With RPBE, we obtain for a (001)-oriented surface of Sr-Ir-Zn compound Sr3IrZn3 [Imm2, orthorhombic] (slab: large) a ΔE_Cl (RPBE) of -2.52 eV, an OH adsorption energy (RPBE) of -1.58 eV and a ΔE_Cl* − ΔE_OH* from RPBE of -0.937 eV.

Calculations on the Y-In compound Y2In [P6_3/mmc, hexagonal] with DFT-PBEsol (remark: the magnetic order is undecided) yield a maximum magnetic moment on an individual atom of 0.12 μB, a magnetization of 0.05 T, an abs((N_↑ − N_↓)/(N_↑ + N_↓)) at E_F of 28 % and an energy of the lowest non-ferromagnetic order relative to the ferromagnetic state of 1 meV per magnetic atom.

With HSE06 with spin-orbit coupling, we obtain for lead platinum oxide (PbPt2O6) [P-31m, trigonal] a computed electronic band gap of 0.49 eV.

With DFT-r2SCAN, we obtain for DyNi2P2 [I4/mmm] (remark: 4f moments left out) a net magnetization of 0.00 Bohr magnetons per atom.

Calculations on CuSe3Br [Pmna, orthorhombic] with r2SCAN+rVV10 yield a theoretical density of 5.08 g/cm^3, an energy above the convex hull of competing phases of 13 meV atom⁻¹ and a crystal binding energy relative to isolated atoms of 2.92 eV atom⁻¹.

Calculations on magnesium aluminum sulfide (Mg2Al2S5) [P-3m1, trigonal] with DFT-HSE06 yield a computed E_g^dir of 3.22 eV.

Calculations on lanthanum niobium oxide (LaNb3O9) [C2/m, monoclinic] with DFT-r2SCAN yield an E_form of -3.12 eV atom⁻¹.

With DD-r2SCANH with spin-orbit coupling, we obtain for InMg2SbN4 [Pmn2_1, orthorhombic] a computed electronic band gap of 2.71 eV.

With DFT-HSE06, we obtain for Ge2Te3 [C2/m, monoclinic] a computed E_g^dir of 1.32 eV and a computed band gap including spin-orbit coupling of 1.11 eV.

Calculations on beta-BaB4O7 with DFT-r2SCAN yield a theoretical density of 4.55 g/cm^3, an energy above the convex hull of competing phases of -13 meV atom⁻¹ and a crystal binding energy relative to isolated atoms of 6.70 eV atom⁻¹. Experiment gives BaB4O7 (monoclinic, P21/c) a density of 3.57 g/cm³ (single crystal).

Calculations on Sr3Ag4Ga4 [Immm] with DFT-r2SCAN yield an E_form of -0.37 eV atom⁻¹.

Calculations on the (110) surface of Pd8Al [I4/mmm] with DFT-r2SCAN yield a workfunction of 4.91 eV.

With DFT-r2SCAN, we obtain for a (111)-oriented surface of Ti-Ta-Al compound Ti4TaAl3 [I4/mcm, tetragonal] a workfunction of 4.08 eV.

Calculations on TiYSbO6 [P312, trigonal] with derived from HSE06, and from the study of doping limits (r2SCAN, against HSE06's band edges) yield a width of the Fermi-level window between the doping limits of 0.57 eV.

Calculations on the Ca-Pt-Cd compound CaPtCd2 [Cmcm, orthorhombic] with DFT-r2SCAN yield an E_form of -0.63 eV atom⁻¹.

With r2SCAN0, we obtain for yttrium nickel aluminum oxide (Y8NiAl7O24) [P-1, triclinic] a computed electronic band gap of 3.52 eV.

With r2SCAN+rVV10, we obtain for cesium lithium scandium chloride (Cs2LiScCl6) [Fm-3m, cubic] a volume of 26.3 Å³ per atom. As measured, Cs2LiScCl6 (R-3m) has a volume of 27.66 Å³/atom (diffraction).

Calculations on copper magnesium vanadium oxide (CuMgVO4) [Cmcm, orthorhombic] with DFT-HSE06 yield a net magnetization of 0.00 Bohr magnetons per atom.

Calculations on Al16Ag15NaTe8Se24(112) surface [P1, triclinic] with DFT-r2SCAN yield an E_surf of 0.38 J/m^2.

Calculations on ordered Mg0.2Zn0.8S [P3m1, trigonal] with an optimally tuned hybrid with spin-orbit coupling yield a computed electronic band gap of 4.49 eV.

With DFT-r2SCAN, we obtain for ScPd2Ga [Fm-3m] a degree of elongation of the equilibrium particle shape of 1, a flatness of the equilibrium crystal shape of 1, an average surface energy γ_avg of the Wulff particle of 1.295 J/m^2, a formation energy of a 5 nm nanoparticle of -0.715 eV atom⁻¹ and an equilibrium morphology sphericity of 0.92.

With DFT-r2SCAN, we obtain for Ag7ZnP8O28 [C2, monoclinic] an E_form of -1.64 eV atom⁻¹.

Calculations on Co2Mn2GeSi [Pmc2_1, orthorhombic] with DFT-r2SCAN yield an incompressibility of 164 GPa.

Calculations on calcium zinc oxide (Ca4ZnO5) [I4, tetragonal] with an estimate of Ce³⁺'s light (PBEsol ΔSCF and a learned potential's force constants) yield a Ce(III) luminescence Stokes shift (est.) of 0.31 eV and an estimated PL linewidth of each Ce(III) doublet component at room temperature of 234 meV.

With r2SCAN+rVV10, we obtain for a (11-22)-oriented surface of Hf-Ag-Sn compound Hf5AgSn3 [P6_3/mcm, hexagonal] an E_surf of 1.77 J/m^2.

Calculations on kesterite SnCdAg2S4 with DFT-HSE06 yield a computed electronic band gap of 1.54 eV.

Calculations on InHf2C MAX phase (non-spin-polarized) with DFT-r2SCAN yield a volume of 17.6 Å³ per atom.

Calculations on potassium zirconium telluride (K2ZrTe3) [P2_1/m, monoclinic] with DFT-HSE06 yield a computed electronic band gap of 1.26 eV.

With DFT-r2SCAN, we obtain for a (110)-oriented surface of popovite (Cu5O10As2) an E_surf of 0.46 J/m^2.

Calculations on BiLaO2I2 [Pmma, orthorhombic] with DD-r2SCANH with spin-orbit coupling yield an offset of the lowest direct gap above the band gap computed with DD-r²SCANH of 0.00 eV.

With DFT-HSE06, we obtain for barium yttrium oxide (Ba2Y2O5) [Pbam, orthorhombic] a computed E_g^dir of 4.45 eV and a computed band gap including spin-orbit coupling of 4.32 eV.

With DFT-r2SCAN, we obtain for a (100)-oriented surface of Mg-Pd-In compound MgPd2In3 [Fd-3m, cubic] an E_surf of 0.72 J/m^2.